We ran MACE-MPA-0 (machine-learned potential) on NbTaAl2O8 (space group Cm) (biaxially strained by +2% in the (010) plane, cell otherwise fixed) and found that its strain energy per atom is 11.21 meV/atom and its average in-plane normal stress (+ tensile, − compressive) is 6.960 GPa. When hexagonal WC (space group P-6m2) ((0001) plane strained biaxially by +1%) is calculated with GGA-PBE, the average volume per atom is 10.7 A^3/atom. As measured, unstrained WC (P-6m2) has a volume of 10.32 Å³/atom (diffraction). When HfTi3CP3 (space group R3m) is calculated with PET-MAD-S 1.6 (machine-learned potential), the lowest optical phonon frequency at Γ (imaginary shown as negative) is 104.5 cm^-1. We ran GGA-PBEsol on Ti3SiO8 (space group P2/m) ((001) plane strained biaxially by -3.6%) and found that its strain energy per atom is 28.50 meV/atom and its average in-plane normal stress (+ tensile, − compressive) is -13.03 GPa.